DFT results

Compound  Space group  Case  Theory  Remark  Result  experiment
Mg2TiCd  P4/mmm  -  PBEsol  not the ground state  theoretical band gap Eg 0.00 eV  -
SrFeRhP2  #119  -  r²SCAN  -  unit cell dimension a 3.859 Å; c 11.78 Å; ρ 5.838 g/cm³; average distance from each atom to its closest neighbor 2.462 Å; Sr–neighbour distance averaged over the 22 closest atoms 3.537 Å  -
Mg2Pd3In  #166  -  HSE06  without LO-TO splitting  highest Γ-point phonon frequency 294 cm-1  -
TaVB4  #191  -  PBEsol  -  product of resistivity and electron mean free path along the c direction 7.968 10⁻¹⁶ Ω m²  -
Lu2Ga2P2SbAs  #3  constrained to the In2Ga2P2SbAs lattice  r²SCAN  -  lowest zone-centre optic mode frequency (negative when imaginary) 18.87 cm-1  -
SrCaRh4Sn4  #65  -  LDA  doubtful: it includes the strain energy of another functional's geometry  enthalpy of mixing ΔH_mix from the I4/mmm end members SrRh2Sn2 and CaRh2Sn2 1.344 meV/atom  -
MgLuNS  #123  -  r²SCAN  -  CBM effective mass 0.31 m_e  -
NbOsSb  F-43m  -  PBEsol  -  enthalpy of formation -0.27 eV atom⁻¹  -
Mn2InGe  #123  -  PET-OMat-S (machine-learned potential)  -  bulk modulus 79 GPa  -
PbHfO3 (lead hafnate)  #46  -  PBEsol+U  -  V/N 15.0 Å^3/atom  PbHfO3 (Pbam): volume 13.97 Å³/atom (diffraction)
Co4Ni2Al3In3  #139  -  LDA  doubtful: it includes the strain energy of another functional's geometry  enthalpy of mixing ΔH_mix from the P4/mmm end members Co2NiAl3 and Co2NiIn3 82.50 meV/atom  -
HfMoS2Te2  P3m1  -  rVV10  without LO-TO splitting  highest Γ-point phonon frequency 356 cm-1  -